DFT results

Task: estimate the optB86b-vdW result for the zirconium ruthenium nitride ZrRu2N3 (space group P-3m1).
Answer: N(E) within ~0.2 eV of EF 0.611 states/eV per atom

Q: What does r2SCAN+D3(BJ) give for W3MoSe3Te5 (space group Pm)?
A: The ΔEf is -0.3 eV/atom.

Q: What does r²SCAN give for a two-dimensional crystal of Nb2SeTe3 (uniaxially strained by +0.8% along a shortest lattice vector)?
A: The WF is 5.3 eV.

Task: estimate the r2SCANh result for Cu2InAlO4 (space group P-3m1).
Answer: calculated minimum vertical band gap 2.687 eV

Q: What does PBEsol give for the cesium lutetium tin oxide CsLuSn2O6 (space group I-42m)?
A: The volume is 13 Å³/atom.

Q: What does PBE give for the hafnium nickel boride HfNiB4 (space group Pbam)?
A: The maximum spin magnetic moment on a single atom is 0.000 μ_B.

Task: estimate the PET-MAD-S 1.6 (machine-learned potential) result for lonsdaleite-type tin.
Answer: volume 36 Å³/atom
Measurements on Sn (I41/amd) find a volume of 27.05 Å³/atom (diffraction).

Task: estimate the PBE result for α-quartz SiO2 (space group P3221) (-1.2% biaxial strain in the (10-10) plane).
Answer: calculated band gap 5.7 eV
In experiments on unstrained SiO2 (quartz, P3121), the band gap is 9.0 eV (approximate).

Q: What does PBE give for PtCoGeSi (space group P21)?
A: The N(E) within ~0.2 eV of EF is 0.540 states/eV per atom.

Task: estimate the PBEsol result for the barium zirconium titanium oxide Ba2ZrTiO6 (space group Amm2) (+3% biaxial strain in (001), no Poisson relaxation).
Answer: mean NN distance 2.134 Å, minimum distance from Ba to its nearest neighbors 2.798 Å and maximum distance from Ba to its first-shell neighbors 3.071 Å

Task: estimate the PBE result for wurtzite gallium nitride (biaxially strained by -1.5% in the (0001) plane).
Answer: strain component in the direction normal to (0001) 0.681 %

Task: estimate the PBE result for Pb2HfTiO6 (space group P4/mmm) (at 5 GPa).
Answer: calculated band gap 1.7 eV

Task: estimate the PBE result for the iron nickel oxide Fe5NiO8 (space group R-3m) (remark: not the ground state; doubtful).
Answer: volume 10 Å³/atom

Q: What does PBE give for the strontium zirconium ruthenium oxide Sr2ZrRuO6 (space group P4/mmm) (relaxed from P4mm)?
A: The density of states at the Fermi level is 0.264 states/eV per atom, the spin polarization P close to the Fermi level is -80.79 %, the maximum spin magnetic moment on a single atom is 1.097 μ_B and the energy relative to the P4/mmm phase is 0.00 meV per atom.

Q: What does PET-MAD-S 1.6 (machine-learned potential) give for copper indium telluride (space group P3m1)?
A: The volume is 30 Å³/atom.
Experimentally, CuInTe2 (I-42d) has a volume of 29.33 Å³/atom (diffraction).

Task: estimate the LDA result for SnGeO4 (space group Pnc2) (biaxially strained by +3% in the (001) plane).
Answer: calculated minimum vertical band gap 0.761 eV

Q: What does PBEsol give for magnesium germanium nitride (space group P3m1) (+3% [0001] uniaxial strain, lateral dimensions fixed) (remark: without LO-TO splitting)?
A: The ω_max(Γ) is 796 cm^-1.

Task: estimate the PET-MAD-S 1.6+D3(BJ) (machine-learned potential) result for Hg3S2Se (space group P3m1).
Answer: ΔEf -0.3 eV/atom

Q: What does r²SCAN give for CoNiSi4 (space group R-3m) (at 2.5 GPa)?
A: The volume is 12 Å³/atom.

Q: What does GFN1-xTB (tight binding) give for TiO2 (space group P3121) (-0.5% uniaxial strain along [0001])?
A: The energy difference ΔE with respect to the unstrained lattice is 0.057 meV per atom and the uniaxial stress (+ tensile, − compressive) is -0.241 GPa.

Q: What does r2SCAN+rVV10 give for CaF2-type nickel disilicide?
A: The volume is 13 Å³/atom.
Measurements on it find a volume of 13.17 Å³/atom (diffraction).

Q: What does PBEsol give for the strontium ruthenium niobium oxide Sr2RuNbO6 (space group C2/m) (biaxially strained by +1.6% in the (001) plane)?
A: The calculated band gap is 0.0 eV.

Task: estimate the PBE result for the barium tin titanium oxide Ba2SnTiO6 (space group P4/mmm).
Answer: calculated band gap 1.3 eV

Task: estimate the WC result for the titanium zirconium sulfide TiZrS4 (space group P3m1) (remark: doubtful: the gap is so narrow that the bands may be inverted).
Answer: CBM effective mass 0.97 mₑ